{"compound": "HfSiSe (hafnium silicon selenide)", "space_group": "P4/nmm", "system": "(001) surface", "method": "r2SCAN", "work function Φ [eV]": 4.75}
{"compound": "InGeSe₃", "space_group": "P3̄1m", "method": "r2SCAN+rVV10", "modulus of rigidity [GPa]": 18, "E [GPa]": 45}
{"compound": "PaSc3Pd12", "space_group": "P4/mmm", "method": "Ziman's formula (on r2SCAN's electron-phonon coupling, with PBEsol's spin-orbit correction)", "temperature coefficient of the phonon-limited resistivity at 300 K (r2SCAN, with any spin-orbit correction) [% per K]": 0.364}
{"compound": "Ca₅Ga₂As₆", "space_group": "Pbam", "system": "temperature: 300, grain: 30", "method": "r2SCAN+rVV10", "lattice contribution to the thermal conductivity at 300 K, maximized over direction (Boltzmann equation, r2SCAN functional) [W m⁻¹ K⁻¹]": 4.11, "lattice contribution to the thermal conductivity at 300 K (directional average, single isotope per element, r2SCAN + BTE) [W m⁻¹ K⁻¹]": 2.88, "four-phonon contribution to the total scattering rate of heat-carrying phonons at 300 K (BTE, r2SCAN) [%]": 5.4, "phonon MFP at 50% of cumulative κL at 300 K from the Boltzmann transport equation with r2SCAN [nm]": 25.2, "lattice thermal conductivity along the a axis at 300 K from the Boltzmann transport equation with r2SCAN [W m⁻¹ K⁻¹]": 2.28, "κ_lat,b (300 K, BTE, r2SCAN) [W m⁻¹ K⁻¹]": 2.19}
{"compound": "GeTeS", "space_group": "P2₁/c", "method": "Boltzmann equation in r2SCAN+D4", "proportion of κL due to wave-like phonon tunnelling at 300 K (Boltzmann equation, r2SCAN) [%]": 6.55, "κl,avg (300 K, phonon BTE, r2SCAN) [W m⁻¹ K⁻¹]": 1.05, "mean phonon Γ/ω (r2SCAN+vdW, 300 K) [%]": 2.1, "minimum principal component of κph(300 K) from the BTE at the r²SCAN level [W m⁻¹ K⁻¹]": 0.53, "maximum-to-minimum directional phonon thermal conductivity ratio at 300 K from vdW-corrected r²SCAN": 3.06}
{"compound": "InWO₄", "space_group": "P2/c", "method": "r2SCAN", "modulus of rigidity [GPa]": 62, "E [GPa]": 163}
{"compound": "cadmoindite (cadmium thioindate)", "method": "HSE06 with spin-orbit coupling where it matters, over all directions", "CBM effective mass [m0]": 0.15, "measured": "electron mass 0.18 m_e"}
{"compound": "cristobalite-type BAsO4", "space_group": "I-4", "method": "r2SCAN+rVV10", "V/N [A^3/atom]": 11.2, "measured": "volume 11.26 Å³/atom (diffraction)"}
{"compound": "R-phase BFO", "method": "r2SCAN", "modulus of rigidity [GPa]": 37, "E [GPa]": 99}
{"compound": "Hf₃O", "space_group": "R3̄c", "system": "(101̄1) surface", "method": "PBEsol", "work function Φ [eV]": 3.30}
{"compound": "MgHgSi₂P₄", "space_group": "I4̄", "method": "r2SCAN", "electronic part of the relative permittivity (εel)": 9.74, "min ω_opt(Γ) [cm⁻¹]": 70, "highest zone-centre phonon wavenumber with the longitudinal-optical (LO) correction [cm⁻¹]": 507, "largest principal static dielectric constant": 13.0}
{"compound": "CaZrV₂O₈", "space_group": "I4̄m2", "method": "HSE06", "computed minimum direct band gap [eV]": 4.07, "volumetric mass density [g/cm³]": 3.99, "ΔE vs. competing phases [meV/atom]": 14}
{"compound": "GaGeO3", "space_group": "P-31m", "method": "HSE06", "computed minimum direct band gap [eV]": 4.00, "computed band gap in the presence of spin-orbit coupling [eV]": 3.91, "volumetric mass density [g/cm³]": 5.08, "ΔE vs. competing phases [meV/atom]": 33}
{"compound": "CuHg₂GaS₄", "space_group": "I4̄2m", "method": "r2SCAN", "magnetic moment per atom [μB per atom]": 0.00}
{"compound": "MgCdZn₂Te₄", "space_group": "I4̄2m", "system": "carriers: electrons", "method": "a thermal average over PBEsol's bands (fitted to HSE06's, with spin-orbit coupling)", "conduction-band conductivity mass m*σ based on HSE06 band energies [m0]": 0.145}
{"compound": "tistarite (titanium sesquioxide)", "method": "r2SCAN", "magnetic moment per atom [μB per atom]": 0.00}
{"compound": "MnFe₄Ga", "space_group": "P1̄", "method": "r2SCAN", "volumetric mass density [g/cm³]": 7.70, "ΔE vs. competing phases [meV/atom]": 50, "cohesive energy [eV per atom]": 4.17, "DOS at the Fermi level [per eV per atom]": 0.57}
{"compound": "Ga₂Se₃ (digallium triselenide)", "space_group": "P3̄m1", "method": "HSE06+D3", "V/N [A^3/atom]": 21.1, "measured": "Ga2Se3 (Cc): volume 24.56 Å³/atom (diffraction)"}
{"compound": "K3Nb8O21", "space_group": "P63/mcm", "method": "r2SCAN", "volumetric mass density [g/cm³]": 4.52, "ΔE vs. competing phases [meV/atom]": -5, "cohesive energy [eV per atom]": 6.39, "DOS at the Fermi level [per eV per atom]": 0.18}
{"compound": "TbFe₆Al₆", "space_group": "Immm", "method": "r2SCAN", "remark": "4f moments left out; the magnetic order is undecided", "magnetic moment per atom [μB per atom]": 0.95}
{"compound": "YGe3", "space_group": "Cmcm", "system": "(010) surface", "method": "PBEsol", "surface energy γ [J/m^2]": 1.06}
{"compound": "LiHgPO₄", "space_group": "P4̄2₁m", "method": "TASK", "computed energy band gap [eV]": 3.24}
{"compound": "ReAl", "space_group": "P4/nmm", "method": "Ziman's formula (on r2SCAN's electron-phonon coupling, with PBEsol's spin-orbit correction)", "temperature coefficient of the phonon-limited resistivity at 300 K (r2SCAN, with any spin-orbit correction) [% per K]": 0.378}
{"compound": "ordered Ga₀.₅Al₀.₅O", "space_group": "R3̄m", "method": "Boltzmann equation in r2SCAN", "remark": "without scattering by electrons", "ratio of maximum to minimum directional lattice thermal conductivity at 300 K from the Boltzmann transport equation with the r2SCAN functional": 2.02, "minimum principal component of κph(300 K) from the BTE at the r²SCAN level [W m⁻¹ K⁻¹]": 22.74, "κl,avg (300 K, phonon BTE, r2SCAN) [W m⁻¹ K⁻¹]": 38.14}